Computed values

theta-tantalum nitride (P-6m2, No. 187), +4.5% strain along [0001], no Poisson relaxation
functional: r2SCAN meta-GGA
DOS within ~0.2 eV of E_F: 0.028 states/eV per atom
energy relative to the unstrained structure: 53.78 meV/atom
stress along the uniaxial loading direction (positive for tension): 34.05 GPa

CrB-type niobium monoboride (Cmcm, No. 63)
functional: DFT (PBEsol)
DOS within ~0.2 eV of E_F: 0.236 states/eV per atom
Fermi velocity averaged over the Fermi surface: 5.930 10⁵ m/s
direction-averaged Drude plasma frequency: 4.842 eV
direction-averaged ρλ: 14.25 10⁻¹⁶ Ω m²

TaGeSi (P4/nmm, No. 129), in the WGeSi lattice
functional: WC
DOS within ~0.2 eV of E_F: 0.258 states/eV per atom

cubic zirconium nitride, under 5 GPa
functional: DFT (PBEsol)
DOS within ~0.2 eV of E_F: 0.319 states/eV per atom
Fermi velocity averaged over the Fermi surface: 10.54 10⁵ m/s
direction-averaged Drude plasma frequency: 9.043 eV
direction-averaged ρλ: 6.500 10⁻¹⁶ Ω m²
expt.: ZrN (Fm-3m): plasma energy = 8.07 eV (film, 295 K, Drude-Lorentz fit to published optical spectra)

Zr4Al2CN (P-3m1, No. 164), in the Ti4Al2CN lattice
functional: WC
DOS within ~0.2 eV of E_F: 0.482 states/eV per atom

TaMo3 (P4/mmm), on the lattice of WMo3
functional: r2SCAN meta-GGA
remark: doubtful
DOS within ~0.2 eV of E_F: 0.477 states/eV per atom
Fermi velocity averaged over the Fermi surface: 7.191 10⁵ m/s

LuAuGe (P63mc, No. 186), under 8 GPa
functional: revPBE
remark: doubtful
DOS within ~0.2 eV of E_F: 0.141 states/eV per atom

full-Heusler TiNi2Sn
functional: r²SCAN+rVV10
DOS within ~0.2 eV of E_F: 0.611 states/eV per atom
Fermi velocity averaged over the Fermi surface: 3.315 10⁵ m/s